Simulation summary

Crystal; Symmetry; Functional; Cell volume per atom [Å^3/atom]; expt.
CrCo3P2; P21/m; r²SCAN; 11.1; -
rhombohedral CaTiSe2; #166; r²SCAN; 22.4; -
orthorhombic Ba2Ti5O9; #25; r2SCAN+U; 12.4; -
trigonal BaHfWO6; #149; r²SCAN; 15.8; -
InAlSn; P3; r²SCAN; 26.8; -
LaSc2Ge3; P-1; r²SCAN; 22.1; -
orthorhombic Hf2Mo2N; #47; r²SCAN; 15.2; -
tetragonal V3MnO; #123; r²SCAN; 12.8; -
tetragonal Sr8YV3O16; #83; r2SCAN+U; 14.0; -
monoclinic Zr2WSe7; #11; r2SCAN+rVV10; 24.5; -
PtTiF4; P21/c; r2SCAN+U; 13.4; -
Hf2Ni3Cu4Cd2Zn; P63mc; r²SCAN; 13.9; -
tetragonal HfTi2O6; #136; r²SCAN; 11.1; -
full-Heusler Fe2VGe; -; r²SCAN; 11.9; -
monoclinic La4CuP4O; #12; r2SCAN+rVV10; 23.3; -
orthorhombic KPO3 (potassium metaphosphate); #57; r2SCAN+rVV10; 13.5; KPO3 (Pnma): volume 17.11 Å³/atom (diffraction)
triclinic In2RuMoSe6; #2; r2SCAN+rVV10; 24.4; -
rhombohedral Co3NiCu6; #166; r²SCAN; 11.1; -
tetragonal ordered AlSb0.8P0.2; #139; r2SCAN+rVV10; 21.9; -
orthorhombic ZrMnSi2; #71; r²SCAN; 14.8; volume 14.72 Å³/atom (diffraction)
orthorhombic BaLa2Re4O12; #38; HSE; 13.1; -
Na2OsF7; P1; r²SCAN; 15.6; -
orthorhombic CeLu2MgN4; #65; r²SCAN; 13.5; -
hexagonal LiCuS; #194; r²SCAN; 14.8; -